First-principles data

[AMSET without the carriers' screening of phonons (r2SCAN's bands fitted to HSE06's, with spin-orbit coupling)] CaAl2Si2-type BaMg2As2 (P-3m1), temperature: 300, bands: hse06, carriers: holes, doping: 19: μh (AMSET, 300 K) = 33 cm² V⁻¹ s⁻¹, hole drift mobility along the second-best axis at T = 300 K from AMSET = 38 cm² V⁻¹ s⁻¹, relative contribution of polar optical phonons to hole scattering in the pure crystal at 300 K = 98 %, intrinsic hole–polar-phonon scattering rate at 300 K = 86.7 per ps, μp from AMSET at 300 K and 10¹⁹ holes/cm³ = 25 cm² V⁻¹ s⁻¹, hole conductivity σp from AMSET (10¹⁹ holes/cm³, 300 K) = 41 S/cm
[AMSET without the carriers' screening of phonons (r2SCAN's bands fitted to HSE06's, with spin-orbit coupling)] monoclinic CdCu2P8 (P2_1/c), temperature: 300, bands: hse06, carriers: holes, doping: 19: μh (AMSET, 300 K) = 56 cm² V⁻¹ s⁻¹, hole drift mobility along the second-best axis at T = 300 K from AMSET = 61 cm² V⁻¹ s⁻¹, relative contribution of polar optical phonons to hole scattering in the pure crystal at 300 K = 96 %, intrinsic hole–polar-phonon scattering rate at 300 K = 52.8 per ps, μp from AMSET at 300 K and 10¹⁹ holes/cm³ = 44 cm² V⁻¹ s⁻¹, hole conductivity σp from AMSET (10¹⁹ holes/cm³, 300 K) = 71 S/cm
[AMSET without the carriers' screening of phonons (r2SCAN's bands fitted to HSE06's, with spin-orbit coupling)] rhombohedral HgMg13Si7 (R3), temperature: 300, bands: hse06, carriers: holes, doping: 19: μh (AMSET, 300 K) = 189 cm² V⁻¹ s⁻¹, hole drift mobility along the second-best axis at T = 300 K from AMSET = 186 cm² V⁻¹ s⁻¹, relative contribution of polar optical phonons to hole scattering in the pure crystal at 300 K = 91 %, intrinsic hole–polar-phonon scattering rate at 300 K = 23.5 per ps, μp from AMSET at 300 K and 10¹⁹ holes/cm³ = 122 cm² V⁻¹ s⁻¹, hole conductivity σp from AMSET (10¹⁹ holes/cm³, 300 K) = 195 S/cm
[AMSET without the carriers' screening of phonons (r2SCAN's bands fitted to HSE06's, with spin-orbit coupling)] orthorhombic Sn3NaP3 (Pmc2_1), temperature: 300, bands: hse06, carriers: holes, doping: 19: μh (AMSET, 300 K) = 39 cm² V⁻¹ s⁻¹, hole drift mobility along the second-best axis at T = 300 K from AMSET = 49 cm² V⁻¹ s⁻¹, relative contribution of polar optical phonons to hole scattering in the pure crystal at 300 K = 87 %, intrinsic hole–polar-phonon scattering rate at 300 K = 49.2 per ps, μp from AMSET at 300 K and 10¹⁹ holes/cm³ = 26 cm² V⁻¹ s⁻¹, hole conductivity σp from AMSET (10¹⁹ holes/cm³, 300 K) = 41 S/cm
[AMSET without the carriers' screening of phonons (r2SCAN's bands fitted to HSE06's, with spin-orbit coupling)] trigonal Sb2Te3 (P-3m1), temperature: 300, bands: hse06, carriers: holes, doping: 19: μh (AMSET, 300 K) = 735 cm² V⁻¹ s⁻¹, hole drift mobility along the second-best axis at T = 300 K from AMSET = 950 cm² V⁻¹ s⁻¹, relative contribution of polar optical phonons to hole scattering in the pure crystal at 300 K = 96 %, intrinsic hole–polar-phonon scattering rate at 300 K = 18.0 per ps, μp from AMSET at 300 K and 10¹⁹ holes/cm³ = 296 cm² V⁻¹ s⁻¹, hole conductivity σp from AMSET (10¹⁹ holes/cm³, 300 K) = 475 S/cm; vs measured: Sb2Te3 (tetradymite type, R-3m): hole mobility 360 cm²/(V s) (maximum reported value)
[AMSET without the carriers' screening of phonons (r2SCAN's bands fitted to HSE06's, with spin-orbit coupling)] monoclinic Sn3S4 (C2/m): μh (AMSET, 300 K) = 76 cm² V⁻¹ s⁻¹, p-type PF_max (AMSET, 300 K) = 4.2 μW/(cm K²), Seebeck coefficient calculated with AMSET at 300 K and a hole concentration of 10¹⁹ cm⁻³ = 201 uV/K, dimensionless figure of merit at 300 K, optimized over hole concentration, for an assumed phonon thermal conductivity = 0.11, hole drift mobility along the second-best axis at T = 300 K from AMSET = 39 cm² V⁻¹ s⁻¹, intrinsic hole–polar-phonon scattering rate at 300 K = 59.7 per ps
[AMSET without the carriers' screening of phonons (r2SCAN's bands fitted to HSE06's, with spin-orbit coupling)] monoclinic CdCu2SiTeSe3 (Cm): μh (AMSET, 300 K) = 94 cm² V⁻¹ s⁻¹, p-type PF_max (AMSET, 300 K) = 11.3 μW/(cm K²), Seebeck coefficient calculated with AMSET at 300 K and a hole concentration of 10¹⁹ cm⁻³ = 242 uV/K, dimensionless figure of merit at 300 K, optimized over hole concentration, for an assumed phonon thermal conductivity = 0.20, hole drift mobility along the second-best axis at T = 300 K from AMSET = 118 cm² V⁻¹ s⁻¹, intrinsic hole–polar-phonon scattering rate at 300 K = 35.9 per ps
[AMSET without the carriers' screening of phonons (r2SCAN's bands fitted to HSE06's, with spin-orbit coupling)] cubic SnS (P2_13), temperature: 300, bands: hse06, carriers: holes, doping: 19: μh (AMSET, 300 K) = 38 cm² V⁻¹ s⁻¹, hole drift mobility along the second-best axis at T = 300 K from AMSET = 38 cm² V⁻¹ s⁻¹, relative contribution of polar optical phonons to hole scattering in the pure crystal at 300 K = 95 %, intrinsic hole–polar-phonon scattering rate at 300 K = 54.2 per ps, μp from AMSET at 300 K and 10¹⁹ holes/cm³ = 28 cm² V⁻¹ s⁻¹, hole conductivity σp from AMSET (10¹⁹ holes/cm³, 300 K) = 45 S/cm; vs measured: SnS (orthorhombic, distorted NaCl, Pnma): hole mobility 90 cm²/(V s) (300 K)
[AMSET without the carriers' screening of phonons (r2SCAN's bands fitted to HSE06's, with spin-orbit coupling)] tetragonal SnMgAg2Te4 (I-4), temperature: 300, bands: hse06, carriers: holes, doping: 19: μh (AMSET, 300 K) = 95 cm² V⁻¹ s⁻¹, hole drift mobility along the second-best axis at T = 300 K from AMSET = 85 cm² V⁻¹ s⁻¹, relative contribution of polar optical phonons to hole scattering in the pure crystal at 300 K = 94 %, intrinsic hole–polar-phonon scattering rate at 300 K = 32.3 per ps, μp from AMSET at 300 K and 10¹⁹ holes/cm³ = 56 cm² V⁻¹ s⁻¹, hole conductivity σp from AMSET (10¹⁹ holes/cm³, 300 K) = 90 S/cm
[AMSET without the carriers' screening of phonons (r2SCAN's bands fitted to HSE06's, with spin-orbit coupling)] tetragonal PbCaSe2 (P4/mmm): μh (AMSET, 300 K) = 504 cm² V⁻¹ s⁻¹, p-type PF_max (AMSET, 300 K) = 2.8 μW/(cm K²), Seebeck coefficient calculated with AMSET at 300 K and a hole concentration of 10¹⁹ cm⁻³ = 80 uV/K, dimensionless figure of merit at 300 K, optimized over hole concentration, for an assumed phonon thermal conductivity = 0.08, hole drift mobility along the second-best axis at T = 300 K from AMSET = 537 cm² V⁻¹ s⁻¹, intrinsic hole–polar-phonon scattering rate at 300 K = 42.4 per ps
[AMSET without the carriers' screening of phonons (r2SCAN's bands fitted to HSE06's, with spin-orbit coupling)] tetragonal CdAs4 (P4_12_12), temperature: 300, bands: hse06, carriers: holes, doping: 19: μh (AMSET, 300 K) = 32 cm² V⁻¹ s⁻¹, hole drift mobility along the second-best axis at T = 300 K from AMSET = 32 cm² V⁻¹ s⁻¹, relative contribution of polar optical phonons to hole scattering in the pure crystal at 300 K = 99 %, intrinsic hole–polar-phonon scattering rate at 300 K = 60.8 per ps, μp from AMSET at 300 K and 10¹⁹ holes/cm³ = 29 cm² V⁻¹ s⁻¹, hole conductivity σp from AMSET (10¹⁹ holes/cm³, 300 K) = 47 S/cm
[AMSET, without screening, in r2SCAN with spin-orbit coupling] CdI2-type SnSe2, temperature: 300, carriers: holes, doping: 20: μh (AMSET, 300 K) = 28 cm² V⁻¹ s⁻¹, Seebeck coefficient with 10²⁰ holes per cm³ at 300 K by AMSET = 207 μV/K, p-type PF_max (AMSET, 300 K) = 14.5 μW/(cm K²)
[AMSET without the carriers' screening of phonons (r2SCAN's bands fitted to HSE06's, with spin-orbit coupling)] cubic Au3Sc3Sb4 (I-43d), temperature: 300, bands: hse06, carriers: holes, doping: 19: μh (AMSET, 300 K) = 45 cm² V⁻¹ s⁻¹, hole drift mobility along the second-best axis at T = 300 K from AMSET = 45 cm² V⁻¹ s⁻¹, relative contribution of polar optical phonons to hole scattering in the pure crystal at 300 K = 76 %, intrinsic hole–polar-phonon scattering rate at 300 K = 23.6 per ps, μp from AMSET at 300 K and 10¹⁹ holes/cm³ = 38 cm² V⁻¹ s⁻¹, hole conductivity σp from AMSET (10¹⁹ holes/cm³, 300 K) = 60 S/cm
[AMSET without the carriers' screening of phonons (r2SCAN's bands fitted to HSE06's, with spin-orbit coupling)] Lu3Au3Bi4 (I-43d), temperature: 300, bands: hse06, carriers: holes, doping: 19: μh (AMSET, 300 K) = 142 cm² V⁻¹ s⁻¹, hole drift mobility along the second-best axis at T = 300 K from AMSET = 142 cm² V⁻¹ s⁻¹, relative contribution of polar optical phonons to hole scattering in the pure crystal at 300 K = 87 %, intrinsic hole–polar-phonon scattering rate at 300 K = 16.4 per ps, μp from AMSET at 300 K and 10¹⁹ holes/cm³ = 107 cm² V⁻¹ s⁻¹, hole conductivity σp from AMSET (10¹⁹ holes/cm³, 300 K) = 171 S/cm
[AMSET without the carriers' screening of phonons (r2SCAN's bands fitted to HSE06's, with spin-orbit coupling)] monoclinic Cu4Tl3KO4 (Cm), temperature: 300, bands: hse06, carriers: holes, doping: 19: μh (AMSET, 300 K) = 6 cm² V⁻¹ s⁻¹, hole drift mobility along the second-best axis at T = 300 K from AMSET = 7 cm² V⁻¹ s⁻¹, relative contribution of polar optical phonons to hole scattering in the pure crystal at 300 K = 96 %, intrinsic hole–polar-phonon scattering rate at 300 K = 210.2 per ps, μp from AMSET at 300 K and 10¹⁹ holes/cm³ = 5 cm² V⁻¹ s⁻¹, hole conductivity σp from AMSET (10¹⁹ holes/cm³, 300 K) = 8 S/cm
[AMSET (r2SCAN's bands fitted to HSE06's, with spin-orbit coupling)] rock-salt BaSe (Fm-3m), temperature: 300, bands: hse06, carriers: holes, doping: 19: μh (AMSET, 300 K) = 11 cm² V⁻¹ s⁻¹, hole drift mobility along the second-best axis at T = 300 K from AMSET = 11 cm² V⁻¹ s⁻¹, relative contribution of polar optical phonons to hole scattering in the pure crystal at 300 K = 97 %, intrinsic hole–polar-phonon scattering rate at 300 K = 226.0 per ps, μp from AMSET at 300 K and 10¹⁹ holes/cm³ = 26 cm² V⁻¹ s⁻¹, hole conductivity σp from AMSET (10¹⁹ holes/cm³, 300 K) = 41 S/cm
[AMSET (r2SCAN's bands fitted to HSE06's, with spin-orbit coupling)] wurtzite GaN (P63mc): μh (AMSET, 300 K) = 88 cm² V⁻¹ s⁻¹, p-type PF_max (AMSET, 300 K) = 29.2 μW/(cm K²), Seebeck coefficient calculated with AMSET at 300 K and a hole concentration of 10¹⁹ cm⁻³ = 395 uV/K, dimensionless figure of merit at 300 K, optimized over hole concentration, for an assumed phonon thermal conductivity = 0.57, hole drift mobility along the second-best axis at T = 300 K from AMSET = 95 cm² V⁻¹ s⁻¹, intrinsic hole–polar-phonon scattering rate at 300 K = 10.0 per ps; vs measured: hole mobility 30 cm²/(V s) (wurtzite)
[AMSET without the carriers' screening of phonons (r2SCAN's bands fitted to HSE06's, with spin-orbit coupling)] monoclinic Te7Se2 (P2/c), temperature: 300, bands: hse06, carriers: holes, doping: 19: μh (AMSET, 300 K) = 35 cm² V⁻¹ s⁻¹, hole drift mobility along the second-best axis at T = 300 K from AMSET = 29 cm² V⁻¹ s⁻¹, relative contribution of polar optical phonons to hole scattering in the pure crystal at 300 K = 66 %, intrinsic hole–polar-phonon scattering rate at 300 K = 39.6 per ps, μp from AMSET at 300 K and 10¹⁹ holes/cm³ = 23 cm² V⁻¹ s⁻¹, hole conductivity σp from AMSET (10¹⁹ holes/cm³, 300 K) = 37 S/cm
[AMSET without the carriers' screening of phonons (r2SCAN's bands fitted to HSE06's, with spin-orbit coupling)] rhombohedral Sb2Te2S (R3m), temperature: 300, bands: hse06, carriers: holes, doping: 19: μh (AMSET, 300 K) = 115 cm² V⁻¹ s⁻¹, hole drift mobility along the second-best axis at T = 300 K from AMSET = 148 cm² V⁻¹ s⁻¹, relative contribution of polar optical phonons to hole scattering in the pure crystal at 300 K = 89 %, intrinsic hole–polar-phonon scattering rate at 300 K = 47.9 per ps, μp from AMSET at 300 K and 10¹⁹ holes/cm³ = 95 cm² V⁻¹ s⁻¹, hole conductivity σp from AMSET (10¹⁹ holes/cm³, 300 K) = 151 S/cm
[AMSET without the carriers' screening of phonons (r2SCAN's bands fitted to HSE06's, with spin-orbit coupling)] tetragonal BiHgSrNa (P4/nmm): μh (AMSET, 300 K) = 152 cm² V⁻¹ s⁻¹, p-type PF_max (AMSET, 300 K) = 91.1 μW/(cm K²), Seebeck coefficient calculated with AMSET at 300 K and a hole concentration of 10¹⁹ cm⁻³ = 380 uV/K, dimensionless figure of merit at 300 K, optimized over hole concentration, for an assumed phonon thermal conductivity = 1.13, hole drift mobility along the second-best axis at T = 300 K from AMSET = 118 cm² V⁻¹ s⁻¹, intrinsic hole–polar-phonon scattering rate at 300 K = 32.1 per ps
[AMSET without the carriers' screening of phonons (r2SCAN's bands fitted to HSE06's, with spin-orbit coupling)] SnGe2Si (I-42d): μh (AMSET, 300 K) = 2030 cm² V⁻¹ s⁻¹, p-type PF_max (AMSET, 300 K) = 37.2 μW/(cm K²), Seebeck coefficient calculated with AMSET at 300 K and a hole concentration of 10¹⁹ cm⁻³ = 241 uV/K, dimensionless figure of merit at 300 K, optimized over hole concentration, for an assumed phonon thermal conductivity = 0.77, hole drift mobility along the second-best axis at T = 300 K from AMSET = 1970 cm² V⁻¹ s⁻¹, intrinsic hole–polar-phonon scattering rate at 300 K = 1.9 per ps
[AMSET in r2SCAN with spin-orbit coupling] trigonal Al3LiSiAs2 (P3m1), temperature: 300, carriers: holes, doping: 19: μh (AMSET, 300 K) = 230 cm² V⁻¹ s⁻¹, Seebeck coefficient calculated with AMSET at 300 K and a hole concentration of 10¹⁹ cm⁻³ = 288 uV/K, p-type PF_max (AMSET, 300 K) = 29.0 μW/(cm K²)
[AMSET without the carriers' screening of phonons (r2SCAN's bands fitted to HSE06's, with spin-orbit coupling)] half-Heusler BiPdSc (F-43m), temperature: 300, bands: hse06, carriers: holes, doping: 19: μh (AMSET, 300 K) = 635 cm² V⁻¹ s⁻¹, hole drift mobility along the second-best axis at T = 300 K from AMSET = 635 cm² V⁻¹ s⁻¹, relative contribution of polar optical phonons to hole scattering in the pure crystal at 300 K = 87 %, intrinsic hole–polar-phonon scattering rate at 300 K = 6.8 per ps, μp from AMSET at 300 K and 10¹⁹ holes/cm³ = 338 cm² V⁻¹ s⁻¹, hole conductivity σp from AMSET (10¹⁹ holes/cm³, 300 K) = 542 S/cm
[AMSET without the carriers' screening of phonons (r2SCAN's bands fitted to HSE06's, with spin-orbit coupling)] half-Heusler BiNiLu, temperature: 300, bands: hse06, carriers: holes, doping: 19: μh (AMSET, 300 K) = 817 cm² V⁻¹ s⁻¹, hole drift mobility along the second-best axis at T = 300 K from AMSET = 817 cm² V⁻¹ s⁻¹, relative contribution of polar optical phonons to hole scattering in the pure crystal at 300 K = 91 %, intrinsic hole–polar-phonon scattering rate at 300 K = 6.4 per ps, μp from AMSET at 300 K and 10¹⁹ holes/cm³ = 475 cm² V⁻¹ s⁻¹, hole conductivity σp from AMSET (10¹⁹ holes/cm³, 300 K) = 915 S/cm
[AMSET in r2SCAN with spin-orbit coupling] orthorhombic Al3LiGeSb2 (Imm2), temperature: 300, carriers: holes, doping: 19: μh (AMSET, 300 K) = 614 cm² V⁻¹ s⁻¹, Seebeck coefficient calculated with AMSET at 300 K and a hole concentration of 10¹⁹ cm⁻³ = 203 uV/K, p-type PF_max (AMSET, 300 K) = 24.1 μW/(cm K²)
[AMSET (r2SCAN's bands fitted to HSE06's, with spin-orbit coupling)] BeTe (P63mc): μh (AMSET, 300 K) = 476 cm² V⁻¹ s⁻¹, p-type PF_max (AMSET, 300 K) = 20.5 μW/(cm K²), Seebeck coefficient calculated with AMSET at 300 K and a hole concentration of 10¹⁹ cm⁻³ = 244 uV/K, dimensionless figure of merit at 300 K, optimized over hole concentration, for an assumed phonon thermal conductivity = 0.37, hole drift mobility along the second-best axis at T = 300 K from AMSET = 568 cm² V⁻¹ s⁻¹, intrinsic hole–polar-phonon scattering rate at 300 K = 6.4 per ps; vs measured: BeTe (zincblende, F-43m): hole mobility 20 cm²/(V s) (298 K)
[AMSET without the carriers' screening of phonons (r2SCAN's bands fitted to HSE06's, with spin-orbit coupling)] RuInGa2 (Pmn21), temperature: 300, bands: hse06, carriers: holes, doping: 19: μh (AMSET, 300 K) = 206 cm² V⁻¹ s⁻¹, hole drift mobility along the second-best axis at T = 300 K from AMSET = 170 cm² V⁻¹ s⁻¹, relative contribution of polar optical phonons to hole scattering in the pure crystal at 300 K = 96 %, intrinsic hole–polar-phonon scattering rate at 300 K = 19.9 per ps, μp from AMSET at 300 K and 10¹⁹ holes/cm³ = 146 cm² V⁻¹ s⁻¹, hole conductivity σp from AMSET (10¹⁹ holes/cm³, 300 K) = 234 S/cm
[AMSET without the carriers' screening of phonons (r2SCAN's bands fitted to HSE06's, with spin-orbit coupling)] MgAgAs-type NiLuSb: μh (AMSET, 300 K) = 574 cm² V⁻¹ s⁻¹, p-type PF_max (AMSET, 300 K) = 28.7 μW/(cm K²), Seebeck coefficient calculated with AMSET at 300 K and a hole concentration of 10¹⁹ cm⁻³ = 221 uV/K, dimensionless figure of merit at 300 K, optimized over hole concentration, for an assumed phonon thermal conductivity = 0.50, hole drift mobility along the second-best axis at T = 300 K from AMSET = 574 cm² V⁻¹ s⁻¹, intrinsic hole–polar-phonon scattering rate at 300 K = 9.8 per ps; vs measured: hole mobility 107 cm²/(V s) (polycrystal, 300 K, Hall mobility, Hall coefficient and conductivity)
[AMSET in r2SCAN] cubic BN (F-43m), temperature: 300, carriers: holes, doping: 19: μh (AMSET, 300 K) = 423 cm² V⁻¹ s⁻¹, Seebeck coefficient calculated with AMSET at 300 K and a hole concentration of 10¹⁹ cm⁻³ = 420 uV/K, p-type PF_max (AMSET, 300 K) = 45.4 μW/(cm K²); vs measured: hole mobility 500 cm²/(V s) (cubic, 300 K, p-type, acceptor concentration 5e18 cm-3)